## AlAsPY (Cm)
r2SCAN results
volume: 23.5 Å³/atom

## Ga8P7Sb (I-42m), (001) in-plane biaxial strain of -1.6%
GFN1-xTB (tight binding) results
energy relative to the unstrained cell: 3.909 meV/atom
mean in-plane stress, positive in tension: -1.719 GPa

## AgCu2O4 (P-1), P-1 site ordering, fraction of unlike pairs = 50%
PBEsol results
volume: 12.2 Å³/atom

## beta-indium(II) selenide, at 0.5 GPa
GW (G0W0@r2SCAN) results
calculated band gap: 1.45 eV
measured: InSe (P63/mmc) at ambient pressure: band gap 1.27 eV (300 K, optical absorption)

## AlCo2Fe2 (R-3m)
PET-OMat-S (machine-learned potential) results
shear modulus (Hill average): 85.54 GPa
Young's modulus (Hill average): 219.0 GPa
elastic constant C11: 321.7 GPa
elastic constant C12: 104.8 GPa
elastic constant C13: 77.76 GPa
elastic constant C33: 329.7 GPa

## TaPtGe (Pnma)
SCAN+rVV10 results
remark: doubtful: it includes the strain energy of another functional's geometry
formation energy: -0.56 eV/atom

## Ag3Co2 (R-3m)
r2SCAN results
volume: 15.0 Å³/atom

## chalcopyrite silver aluminum diselenide, +0.5% axial strain in the [001] direction
HSE06 results
lattice constant a: 5.995 Å
lattice constant c: 11.03 Å
density: 4.908 g/cm³
mean distance to the nearest neighbour: 2.466 Å
shortest distance from Se to its first shell of neighbours: 2.398 Å
longest distance from Se to its first shell of neighbours: 2.672 Å
measured: unstrained AgAlSe2 (chalcopyrite, I-42d): a = 5.968, c = 10.77 Å (298 K), density 5.07 g/cm³ (X-ray)

## Au2NiSn (R3m), applied [1-100]–[0001] shear of +3.6%
PBEsol+DMFT results
largest lasting moment of a d shell in the paramagnet: 0.164 μB
largest instantaneous moment of a d shell: 0.973 μB
mass enhancement of the quasiparticles: 1.460

## Be2HgSe3TeZn (Cm), (001) in-plane biaxial strain of -0.8%
PBEsol results
mean electron effective mass: 0.11 m_e

## rock salt cadmium(II) telluride, +1.6% axial strain along [001] at fixed cross-section
HSE06 results
density of states within about 0.2 eV of the Fermi level: 0.325 states/eV per atom
mean Fermi velocity: 5.100 10⁵ m/s
energy relative to the unstrained cell: 1.363 meV/atom
uniaxial stress, positive in tension: 1.328 GPa

## CdSiAs2 (Amm2)
HSE06 results
density of states within about 0.4 eV of the Fermi level: 0.174 states/eV per atom

## Mo5NbW4 (P4/mmm)
MACE-MPA-0 (machine-learned potential) results
bulk modulus: 326 GPa

## C8H5BrN2O6 (P-1)
rVV10 results
remark: without LO-TO splitting
highest zone-center phonon frequency: 3142 cm-1

## PdPt3Si4 (P-1), -4.5% axial strain along [100] at fixed cross-section
SevenNet-0 (machine-learned potential) results
energy relative to the unstrained cell: 20.79 meV/atom
uniaxial stress, positive in tension: -10.32 GPa

## PtN2 (Pa-3), +1.6% biaxial strain in the (001) plane
HSE06 results
mean electron effective mass: 0.56 m_e

## Al6CoTi (P-6m2)
MACE-MPA-0 (machine-learned potential) results
volume: 15.5 Å³/atom

## C8H6Se2 (P21/c), at 3 GPa
r2SCAN+rVV10 results
calculated band gap: 2.24 eV

## BiO3Ru (Pm-3m)
BEEF-vdW results
reflectance at 589 nm: 46.22 %
refractive index at 589 nm: 1.862
extinction coefficient at 589 nm: 2.379
refractive index at 193 nm: 1.685
extinction coefficient at 193 nm: 2.108

## AlFeMgNb (F-43m), cell parameters taken from MgNbRuAl
PET-OMat-S (machine-learned potential) results
longitudinal speed of sound in a polycrystal: 5.609 km/s
transverse speed of sound in a polycrystal: 2.850 km/s
elastic Debye temperature: 378.7 K

## CuAl3 (P63/mmc)
r2SCAN results
reflectance at 589 nm: 86.34 %
refractive index at 589 nm: 1.436
extinction coefficient at 589 nm: 6.008
refractive index at 193 nm: 0.581
extinction coefficient at 193 nm: 2.144

## C2H6Hg (P21/c), on the lattice of C2H6Zn
r2SCAN+D3(BJ) results
remark: doubtful
mean electron effective mass: 0.95 m_e

## zirconium triselenide (P21/m)
rev-vdW-DF2 results
volume: 23.9 Å³/atom
measured: volume 23.74 Å³/atom (diffraction)

## Nb5Ir7 (Pmm2), -1.2% uniaxial strain along [010]
PBEsol results
volume: 15.2 Å³/atom

## HfCrRuAl (F-43m), spins up-up-down-down
LDA results
net magnetic moment: 0.00 μB/atom

## S2Se4W3 (P3m1), +1.5% axial strain along [11-20] at fixed cross-section
optB88-vdW results
calculated band gap: 0.66 eV

## Cd2S5Te3Zn6 (P3m1)
r2SCAN results
volume: 24.3 Å³/atom

## Bi2Mn6Ni (P-62m)
optB88-vdW results
remark: doubtful
spin polarisation near the Fermi level: 32.09 %

## Nb3MoCo3Al (P-6m2)
PET-OMat-S (machine-learned potential) results
volume: 14.9 Å³/atom

## Bi2InTlZn2 (Cm)
PBEsol results
volume: 25.3 Å³/atom

## Y2MnZrS6 (R3), -0.8% biaxial strain in the (10-10) plane
HSE06 results
calculated band gap: 2.55 eV

## AgAlHg2Se4 (I-42m)
r2SCAN results
mean electron effective mass: 0.06 m_e